With GW (G₀W₀@r2SCAN), we obtain for gamma-indium monoselenide (+1.2% equibiaxial strain in (10-10)) a calculated band gap E_g of 1.44 eV. Experimentally, unstrained InSe (layered bulk crystal, polytype not specified, R3m) has a band gap of 1.35 eV (optical transmission).
Calculations on Na2OsCl6 in R-3 (-0.5% biaxial strain in the (0001) plane) with HSE12s (remark: doubtful) yield a calculated band gap E_g of 1.83 eV.
With r²SCAN, we obtain for N-niobium pentoxide in C2/m a calculated band gap E_g of 2.14 eV. Measurements on Nb2O5 (phase not stated) find a band gap of 3.4 eV (n-type).
Calculations on monoclinic Ag2SiSe3 in P21/c with DFT-LDA yield a calculated band gap E_g of 0.56 eV.
With HSEsol, we obtain for orthorhombic In2O3 (indium oxide) in Cmc21 (+1.5% equibiaxial strain in (001)) a calculated band gap E_g of 2.55 eV. Experiment gives unstrained In2O3 (Ia-3) a band gap of 2.62 eV (single crystal, indirect forbidden, optical absorption).
With HSE, we obtain for triclinic PtPdY3La2 in P-1 a calculated band gap E_g of 0.00 eV.
Calculations on Gd2S3-type yttrium oxide (-0.8% equibiaxial strain in (001)) with r²SCAN yield a calculated band gap E_g of 3.30 eV. Experiment gives unstrained Y2O3 (Ia-3) a band gap of 5.6 eV (approximate).
Calculations on rhombohedral Pb7Se3Te4 in R-3m (ordered R-3m structure with 14% unlike-atom pairs) with HSE yield a calculated band gap E_g of 0.86 eV.
With rev-vdW-DF2, we obtain for trigonal ordered HfSe1.8Te0.2 in P3m1 a calculated band gap E_g of 0.00 eV.
Calculations on hexagonal Cu3Mg2Ge in P63/mmc with MS2 yield a calculated band gap E_g of 0.00 eV.
With GGA-PBEsol, we obtain for RhAl7 in P-6m2 (at 10 GPa) a calculated band gap E_g of 0.00 eV.
Calculations on C4H12Br6O4Ta2 in P-1 (at 1.5 GPa) with r2SCAN+D3(BJ)-ATM+SOC yield a calculated band gap E_g of 2.75 eV.
Calculations on monoclinic C5H10N2O6 in P21 with HLE17 yield a calculated band gap E_g of 5.21 eV.
Calculations on CuInTe2 in Pmn21 with optB86b-vdW yield a calculated band gap E_g of 0.00 eV. Experiment gives CuInTe2 (I-42d) a band gap of 1.0 eV.
With HSE06+D3, we obtain for monoclinic ordered Zr0.25Ti0.75Se3 in Cm a calculated band gap E_g of 0.78 eV.
Calculations on monoclinic BaSrNb4O12 (SBN50) in P2/m with HSE yield a calculated band gap E_g of 4.09 eV. In experiments on Ba0.5Sr0.5Nb2O6 (alloy, P4bm), the band gap is 3.4 eV (indirect, with tail to 2.6 eV, photoelectrolysis quantum efficiency).